{"compound": "W₃MoSe₂Te₆", "space_group": "Pmm2", "method": "HSE06@PBE", "calculated E_gap [eV]": 1.11}
{"compound": "SnCs₂ClI₅", "space_group": "I4mm", "method": "r²SCAN", "calculated E_gap [eV]": 0.66}
{"compound": "NaHS", "space_group": "P2₁/m", "system": "(010) surface, 9.0 Å thick film", "method": "GGA-PBEsol", "calculated E_gap [eV]": 3.13}
{"compound": "K2PdC2", "space_group": "P-3m1", "system": "(11-20) surface, 7.8 Å film", "experiment": "K2PdC2 (P-3m1): optical gap = 2.55 eV (at the absorption edge's inflection point, at an unstated temperature, by diffuse reflectance, on a powder)", "method": "HSE06@PBE", "calculated E_gap [eV]": 1.88}
{"compound": "wurtzite AlAs", "space_group": "P6₃mc", "system": "(112̄0) surface, 4.0 Å thick film", "experiment": "bulk AlAs (F-43m): band gap = 2.17 eV (300 K, indirect)", "method": "PBE0@PBE", "calculated E_gap [eV]": 3.43}
{"compound": "Ta₂O₅", "space_group": "Cmmm", "system": "(010) surface, 19.4 Å thick film", "experiment": "bulk Ta2O5 (phase not stated): band gap = 3.9 eV", "method": "PBE0@PBE", "calculated E_gap [eV]": 3.48}
{"compound": "Li₂H₂SO₅", "space_group": "P2₁", "method": "B3LYP", "calculated E_gap [eV]": 8.02}
{"compound": "AgAu₄", "space_group": "Immm", "system": "(001) surface, 14.7 Å thick film", "method": "PBE+D3(BJ)", "calculated E_gap [eV]": 0.00}
{"compound": "Hg2Zn3S4Se", "space_group": "Imm2", "system": "(010) surface, 7.9 Å film", "method": "SCAN", "calculated E_gap [eV]": 1.19}
{"compound": "ZnMgO₂", "space_group": "Pmn2₁", "system": "(100) surface, 5.0 Å thick film", "experiment": "Mg0.5Zn0.5O (alloy): band gap = 4.5 eV (film)", "method": "PBE0@PBE", "calculated E_gap [eV]": 4.67}
{"compound": "GaAlSc₂SiO₈", "space_group": "Cm", "method": "GGA-PBE", "calculated E_gap [eV]": 3.56}
{"compound": "GeSiO₄", "space_group": "Cmmm", "system": "(010) surface, 6.1 Å thick film", "method": "HSE06@PBE", "calculated E_gap [eV]": 4.40}
{"compound": "c-BN", "system": "(110) surface, 7.6 Å thick film", "experiment": "bulk BN (cubic, F-43m): band gap = 6.4 eV", "method": "RPBE", "calculated E_gap [eV]": 2.50}
{"compound": "clausthalite (PbSe)", "experiment": "band gap = 0.27 eV (cubic, 300 K)", "method": "GW (G₀W₀@PBE)", "calculated E_gap [eV]": 0.57}
{"compound": "GeSb₂Se₄", "space_group": "R3m", "system": "2D sheet, 1L nanosheet", "method": "optB88-vdW", "remark": "doubtful: the gap is so narrow that the bands may be crossed or inverted", "calculated E_gap [eV]": 0.04}
{"compound": "GeAsSe", "space_group": "Pnna", "system": "2D sheet, 2-layer-thick film", "method": "HSE", "calculated E_gap [eV]": 2.44}
{"compound": "Ag", "space_group": "R3̄m", "system": "(112̄0) surface, 4.3 Å thick film", "experiment": "bulk Ag (Fm-3m): band gap = 0 eV (a metal, no gap)", "method": "r²SCAN", "calculated E_gap [eV]": 0.00}
{"compound": "MoWTe₄", "space_group": "C2/m", "system": "2D sheet, 2-layer-thick film", "method": "GLLB-SC", "calculated E_gap [eV]": 1.46}
{"compound": "InAl2As3", "space_group": "I-4m2", "system": "(100) surface, 6.2 Å film", "method": "HSE06@PBE", "calculated E_gap [eV]": 0.79}
{"compound": "NbTaNa₂O₆", "space_group": "R3", "method": "GGA-PBEsol", "calculated E_gap [eV]": 2.60}
{"compound": "Hf₂SSe₃", "space_group": "C2/m", "system": "2D sheet, 2-layer-thick film", "experiment": "bulk Hf2SSe3 (alloy, P-3m1): band gap = 1.35 eV (300 K, optical absorption edge)", "method": "optB88-vdW", "calculated E_gap [eV]": 0.63}
{"compound": "VTaC₂", "space_group": "P4/mmm", "system": "(110) surface, 6.5 Å thick film", "method": "GGA-PBE", "calculated E_gap [eV]": 0.00}
{"compound": "Al3GaN4", "space_group": "Pm-3m", "experiment": "Al0.75Ga0.25N (alloy, wurtzite, P63mc): band gap = 5.25 eV (film, 300 K, deep-UV photoluminescence)", "method": "HSE", "calculated E_gap [eV]": 3.30}
{"compound": "hcp Pt", "space_group": "P63/mmc", "system": "(10-10) surface, 9.6 Å film", "experiment": "bulk Pt (Fm-3m): band gap = 0 eV (a metal, no gap)", "method": "GGA-PBE", "calculated E_gap [eV]": 0.00}
{"compound": "SnGe", "space_group": "C2/m", "system": "(100) surface, 5.4 Å film", "method": "GGA-PBEsol", "calculated E_gap [eV]": 0.00}
{"compound": "WGeSi", "space_group": "Cmcm", "system": "(100) surface, 9.2 Å thick film", "method": "GGA-PBEsol", "calculated E_gap [eV]": 0.00}
{"compound": "MoWS₄", "space_group": "Pmmn", "experiment": "MoWS4 (alloy, P63/mmc): band gap = 1.4 eV (photoluminescence at ambient conditions)", "method": "rev-vdW-DF2", "calculated E_gap [eV]": 0.87}
{"compound": "CuCoSi₄", "space_group": "R3̄m", "system": "(112̄0) surface, 3.9 Å thick film", "method": "GGA-PBE", "calculated E_gap [eV]": 0.00}
{"compound": "Ca₂SrF₆", "space_group": "Immm", "system": "(110) surface, 9.8 Å thick film", "method": "HSE06@PBE", "calculated E_gap [eV]": 8.49}
{"compound": "BeZn2S2Te", "space_group": "Imm2", "system": "(010) surface, 7.8 Å film", "method": "HSE06@PBE", "calculated E_gap [eV]": 2.43}
{"compound": "wurtzite AlN", "space_group": "P6₃mc", "system": "(101̄0) surface, 13.6 Å thick film", "experiment": "bulk AlN (adamantine, P63mc): band gap = 6.2 eV (300 K)", "method": "HSE06@PBE", "calculated E_gap [eV]": 3.93}
{"compound": "TiGeO₄", "space_group": "Cmmm", "system": "(010) surface, 12.9 Å thick film", "method": "r2SCAN+rVV10", "calculated E_gap [eV]": 1.70}